Computed values

Q: What does PBE give for wurtzite BeO (+1.12% [0001]/[11-20] shear strain)?
A: The calculated smallest valence-to-conduction band gap at the same k-point is 7.618 eV.
Experimentally, unstrained BeO (P63mc) has a band gap of 10.5 eV (300 K, average over anisotropy).

Q: What does PBEsol give for LiNbO3-type SnZnO3 (R3c, rhombohedral) (lattice parameters set to MnSnO3 values)?
A: The calculated smallest valence-to-conduction band gap at the same k-point is 1.033 eV.
In the lab, unstrained SnZnO3 (R3c) shows a band gap of 3.4 eV.

Q: What does HSE06 give for ZrI4 (P2/c, monoclinic) (+2.4% uniaxial deformation along [100])?
A: The calculated smallest valence-to-conduction band gap at the same k-point is 2.603 eV.

Q: What does PBE give for HfSi3O8 (Fmm2, orthorhombic) (under an applied pressure of 1.5 GPa)?
A: The calculated smallest valence-to-conduction band gap at the same k-point is 4.893 eV.

Task: estimate the GLLB-SC result for K2CaC2O6 (R-3m) (+4.5% uniaxial strain along [1-100], other dimensions held).
Answer: calculated smallest valence-to-conduction band gap at the same k-point 7.976 eV

Task: estimate the rev-vdW-DF2 result for PbZnO2 (P4mm, tetragonal) (+0.8% uniaxial deformation along [110]).
Answer: calculated smallest valence-to-conduction band gap at the same k-point 1.825 eV

Q: What does PBEsol0 give for Ti2PbSrO6 (P4/mmm, tetragonal)?
A: The calculated smallest valence-to-conduction band gap at the same k-point is 4.088 eV.

Task: estimate the HSE06@PBE result for Au3CsO2 (P-3m1, trigonal) ((10-10) in-plane biaxial strain of -0.75%).
Answer: calculated smallest valence-to-conduction band gap at the same k-point 2.904 eV

Q: What does PBEsol give for rhombohedral NbLiO3 (R3c, rhombohedral) ((11-20) in-plane biaxial strain of +3%)?
A: The calculated smallest valence-to-conduction band gap at the same k-point is 3.300 eV.
When unstrained NbLiO3 (R3c) is measured, the smallest direct gap is 4.3 eV (single crystal, 298 K, direct transition).

Task: estimate the B3LYP result for NbBiLi2O6 (Amm2, orthorhombic) (+3% uniaxial deformation along [010]).
Answer: calculated smallest valence-to-conduction band gap at the same k-point 2.240 eV

Q: What does r²SCAN give for MgGeN2 (R-3m) (+2% biaxial strain in the (0001) plane, other dimensions held)?
A: The calculated smallest valence-to-conduction band gap at the same k-point is 3.011 eV.
Measurements on MgGeN2 (Pna21) find a band gap of 4.28 eV (film, optical transmittance).

Q: What does GW (G₀W₀@PBE) give for hexagonal WO3 (P6/mmm)?
A: The calculated smallest valence-to-conduction band gap at the same k-point is 1.960 eV.
In the lab, WO3 (P21/c) shows a smallest direct gap of 3.5 eV (direct optical gap, photoelectrochemical).